DFT results

Within MACE-MPA-0 (machine-learned potential), SrCaZr₂O₆ (space group Pmm2) (remark: without LO-TO splitting) is found to have a top optical phonon of 752 cm⁻¹. chalcopyrite LiInS₂ was studied in PET-OMat-S (machine-learned potential) (remark: without LO-TO splitting), where its top optical phonon equals 357 cm⁻¹. Measurements on LiInS2 (Pna21) find a highest zone-centre phonon of 400.4 cm⁻¹ (single crystal, polarized infrared reflectivity fit). ordered Sn₀.₅Si₀.₅O₂ (space group Cmmm) (-1% isotropic strain within the (001) plane) was studied in GGA-PBE (remark: without LO-TO splitting), where its top optical phonon equals 822 cm⁻¹. TiO2 (space group P3221) was studied in rev-vdW-DF2 (remark: without LO-TO splitting), where its top optical phonon equals 911 cm⁻¹. Measurements on TiO2 (rutile, P42/mnm) find a highest zone-centre phonon of 826 cm⁻¹ (Raman). TiMoN₂ (space group P-6m2) (at 3 gigapascals) was studied in PET-OMat-S (machine-learned potential) (remark: without LO-TO splitting), where its top optical phonon equals 632 cm⁻¹. Within PET-OMat-S (machine-learned potential), AgCu₂Bi (space group F-43m) (remark: without LO-TO splitting) is found to have a top optical phonon of 112 cm⁻¹. Within MACE-MPA-0 (machine-learned potential), Rb₂AuMnCl₆ (space group P-3m1) (remark: without LO-TO splitting) is found to have a top optical phonon of 233 cm⁻¹. Within SevenNet-0 (machine-learned potential), Sr2InPO6 (space group Fm-3m) (remark: without LO-TO splitting) is found to have a top optical phonon of 867 cm⁻¹. Within DFT-LDA, ScAlP₂ (space group P3m1) (remark: without LO-TO splitting) is found to have a top optical phonon of 394 cm⁻¹. InAlPSb (space group P3m1) (+2.25% biaxial strain in the (11-20) plane, other dimensions held) was studied in GGA-PBEsol (remark: without LO-TO splitting), where its top optical phonon equals 379 cm⁻¹. Within MACE-MPA-0 (machine-learned potential), cubic Laves phase ZrW₂ (-1.2% isotropic strain within the (001) plane) (remark: without LO-TO splitting) is found to have a top optical phonon of 195 cm⁻¹. Within PET-OMAD-S+D3(BJ) (machine-learned potential), YScAlN₃ (space group P3m1) (remark: without LO-TO splitting) is found to have a top optical phonon of 690 cm⁻¹. Within PET-OMat-S (machine-learned potential), SnGePb3 (space group R3m) (remark: without LO-TO splitting) is found to have a top optical phonon of 183 cm⁻¹. Within MACE-MPA-0 (machine-learned potential), InGaAs2 (space group R3m) (on the lattice of InGaP2) (remark: without LO-TO splitting) is found to have a top optical phonon of 279 cm⁻¹. IrSi₂ (space group Fm-3m) (+2.4% [001] uniaxial strain, lateral dimensions fixed) was studied in r²SCAN (remark: without LO-TO splitting), where its top optical phonon equals 299 cm⁻¹. Within GGA-PBE, HfWN₂ (space group P-6m2) (remark: without LO-TO splitting) is found to have a top optical phonon of 597 cm⁻¹. Within DFT-LDA, MgCuSbBr (space group P4/mmm) (remark: without LO-TO splitting) is found to have a top optical phonon of 243 cm⁻¹. AlBNAs (space group P-6m2) (at 1.5 GPa) was studied in PET-OMAD-S+D3(BJ) (machine-learned potential) (remark: without LO-TO splitting), where its top optical phonon equals 959 cm⁻¹. Within MACE-MPA-0 (machine-learned potential), ordered AlP₀.₂₅As₀.₇₅ (space group Pmm2) (remark: without LO-TO splitting) is found to have a top optical phonon of 390 cm⁻¹. Within GGA-PBE, CdF₂ (space group P4₂/mnm) (remark: without LO-TO splitting) is found to have a top optical phonon of 428 cm⁻¹. Measurements on CdF2 (Fm-3m) find a highest zone-centre phonon of 315 cm⁻¹ (300 K, Raman scattering). Within GGA-PBEsol, Na₂Be₂O₃ (space group P2₁/c) (shear strain of +1.12% between the [001] and [010] directions) (remark: without LO-TO splitting) is found to have a top optical phonon of 822 cm⁻¹. Sr₆N₂PSb (space group P4/mmm) was studied in PET-OMat-S (machine-learned potential) (remark: without LO-TO splitting), where its top optical phonon equals 423 cm⁻¹. WMoS₂Te₂ (space group P3m1) (+4.5% biaxial (0001) strain at constant perpendicular cell length) was studied in PBE+D3(BJ) (remark: without LO-TO splitting), where its top optical phonon equals 390 cm⁻¹. Mn₂Ag₄GaPb (space group R-3m) was studied in PET-OMat-S (machine-learned potential) (remark: without LO-TO splitting), where its top optical phonon equals 161 cm⁻¹.